Simulation summary

* cotunnite-type PbF2: PBEsol volume 15.8 Å³ per atom [expt.: volume = 15.91 Å³/atom (diffraction)]
* Na3Ni2F7 (I4/mmm): PBE+U volume 13.0 Å³ per atom
* SrCaTi2O6 (P4/mmm), at 7.5 GPa: PBE volume 11.5 Å³ per atom
* SnBi (Fm-3m): PET-OMat-S (machine-learned potential) volume 32.1 Å³ per atom